Computed values

[HSE06] RhIn2 [Fm-3m]: atomic volume = 21.0 Å³/atom
[PBEsol] CoPd₄Sn₅ [P4/mmm, no. 123]: atomic volume = 17.5 Å³/atom
[PET-OMAD-S (machine-learned potential)] V3Re4 [R-3]: atomic volume = 13.7 Å³/atom
[HSE06] KInMo₂O₈ [P3̄m1, no. 164]: atomic volume = 18.2 Å³/atom [experiment: KInMo2O8 (Pnma): volume = 15.81 Å³/atom (diffraction)]
[LDA] hydrogen iodide (HI) [Fm3̄m, no. 225], at 1.5 GPa: atomic volume = 16.6 Å³/atom [experiment: HI (C2/c) at ambient pressure: volume = 28.91 Å³/atom (diffraction)]
[PBEsol] YVO₃ [Pm3̄m, no. 221]: atomic volume = 10.7 Å³/atom [experiment: YVO3 (Pnma): volume = 11.14 Å³/atom (diffraction)]
[SevenNet-0 (machine-learned potential)] SrBi₂PbO₆ [R3, no. 146]: atomic volume = 17.0 Å³/atom
[PBEsol] WP [I41md]: atomic volume = 14.3 Å³/atom [experiment: WP (Pnma): volume = 14.39 Å³/atom (diffraction)]
[PET-MAD-S 1.6 (machine-learned potential)] In₆S₂Te₇ [C2/m, no. 12]: atomic volume = 30.2 Å³/atom
[PBEsol] Fe₂PtNi₃ [P4/mmm, no. 123], -0.8% biaxial strain in the (001) plane: atomic volume = 11.5 Å³/atom
[HSE06] Cd₂Hg₂Te₃S [P1, no. 1], -3% uniaxial strain along [001]: atomic volume = 32.5 Å³/atom
[r2SCAN] Ta2SnO6 [C2/c]: atomic volume = 13.0 Å³/atom [experiment: Ta2SnO6 (Cc): volume = 12.85 Å³/atom (diffraction)]
[PET-OMAD-S (machine-learned potential)] Cu₂Bi [P6₃/mmc, no. 194]: atomic volume = 17.2 Å³/atom
[PET-OMat-S (machine-learned potential)] Cs₄Pb₄I₃Cl₉ [Pm, no. 6], +1% biaxial strain in the (100) plane: atomic volume = 39.6 Å³/atom
[revTPSS] Sn₂Ge₃Si₃ [Amm2, no. 38]: atomic volume = 24.8 Å³/atom
[PBEsol] MgCu₂Ga [I4̄m2, no. 119]: atomic volume = 13.9 Å³/atom
[HSE06] HfFe₂Ge [Fm3̄m, no. 225]: atomic volume = 12.9 Å³/atom
[PET-OMAD-S (machine-learned potential)] WRu₆ [Immm, no. 71]: atomic volume = 13.9 Å³/atom
[PBEsol] Pt7Ni4 [P-1]: atomic volume = 13.5 Å³/atom
[PBEsol] SrSnSe₃ [Pm3̄m, no. 221]: atomic volume = 28.8 Å³/atom
[HSEsol] Ca₂Ni₂O₅ [P4/mmm, no. 123], +2.4% biaxial strain in the (110) plane: atomic volume = 11.0 Å³/atom
[HSE03] PtNiAl₂ [P4/mmm, no. 123]: atomic volume = 13.1 Å³/atom
[HSE06] BaPt₃Cu₂ [P6/mmm, no. 191], -2.4% uniaxial strain along [0001]: atomic volume = 18.0 Å³/atom
[revPBE0] LiSbSe₂ [R3̄m, no. 166]: atomic volume = 23.3 Å³/atom
[PET-OMAD-S (machine-learned potential)] InGa₄AlN₆ [P3, no. 143], -1% uniaxial strain along [0001]: atomic volume = 11.8 Å³/atom
[MACE-MPA-0 (machine-learned potential)] IrCo₃ [Imm2, no. 44], -1.6% biaxial strain in the (001) plane: atomic volume = 11.7 Å³/atom
[PBEsol] dimanganese boride (Mn₂B) [I4/mcm, no. 140], at 6 GPa: atomic volume = 8.4 Å³/atom [experiment: Mn2B (I4/mcm) at ambient pressure: volume = 9.29 Å³/atom (diffraction)]
[HISS] Hf₂Zr₂NbN₅ [R3̄m, no. 166]: atomic volume = 11.4 Å³/atom
[HSE06] KNaSrCaI₆ [R3, no. 146]: atomic volume = 44.4 Å³/atom
[PBEsol] Ga₇N₃As₃Sb [Imm2, no. 44]: atomic volume = 17.9 Å³/atom
[PBEsol] Rh₄CuZnGa₂ [P4/mmm, no. 123]: atomic volume = 13.2 Å³/atom
[r2SCAN] Zr6SnPb [Pm-3]: atomic volume = 22.6 Å³/atom